Computed values

orthorhombic AgCNS by HSE06 → computed smallest valence-to-conduction band gap at the same k-point 3.592 eV
C5FeO5 (C2/c), at 2 GPa by r²SCAN+rVV10 → computed smallest valence-to-conduction band gap at the same k-point 3.769 eV
ordered ScSbSe1.5Te1.5 (Pm, #6), under an applied pressure of 1 GPa by r²SCAN+D3(BJ) → computed smallest valence-to-conduction band gap at the same k-point 0.523 eV
Ga2Te5 (I4/m) by HSE06 → computed smallest valence-to-conduction band gap at the same k-point 1.682 eV, hole effective mass (harmonic mean over directions) 0.457 mₑ [observed: Ga2Te5 (I4/m): smallest direct gap = 1.36 eV (film, optical absorption corrected for scattering)]
Li2CdTe2 (P2_1/m, #11), under an applied pressure of 0.5 GPa by evGW@r²SCAN → computed smallest valence-to-conduction band gap at the same k-point 1.914 eV
K2PdZn2Cl8 (C2/m) by r2SCAN (remark: doubtful: it relaxed to a cell whose proportions differ from the given one's by over 8%) → computed smallest valence-to-conduction band gap at the same k-point 1.584 eV
La4NiO8 (Cmmm), +1% uniaxial strain along [001], other dimensions held by HSEsol → computed smallest valence-to-conduction band gap at the same k-point 2.073 eV
Sr2HfS4 (Pbam, #55) by mBEEF → computed smallest valence-to-conduction band gap at the same k-point 2.021 eV
SbPSe4 (P-1, #2) by HSE06+D3 → computed smallest valence-to-conduction band gap at the same k-point 1.750 eV, hole effective mass (harmonic mean over directions) 1.003 mₑ
SrTlO6I (P312, #149), -1% uniaxial strain parallel to [1-100] by PBEsol → computed smallest valence-to-conduction band gap at the same k-point 1.715 eV
BaGe7P10 (P1, #1), at the lattice parameters of BaSi7P10 by rev-vdW-DF2 → computed smallest valence-to-conduction band gap at the same k-point 0.700 eV
C4H7I2NTe2 (Cc, #9) by HSE06 → computed smallest valence-to-conduction band gap at the same k-point 2.795 eV
ordered In0.5Al0.5O (Cm, #8) by HSE06 → computed smallest valence-to-conduction band gap at the same k-point 1.607 eV
GaSCl (Amm2), -0.75% biaxial strain in the (001) plane by r²SCAN+D3(BJ) → computed smallest valence-to-conduction band gap at the same k-point 3.174 eV
C10H20MgO12 (P-1, #2), under an applied pressure of 1 GPa by DD-r²SCANH → computed smallest valence-to-conduction band gap at the same k-point 6.107 eV
ordered In0.2Al0.8P0.8As0.2 (R3m, #160) by HSE06 → computed smallest valence-to-conduction band gap at the same k-point 2.856 eV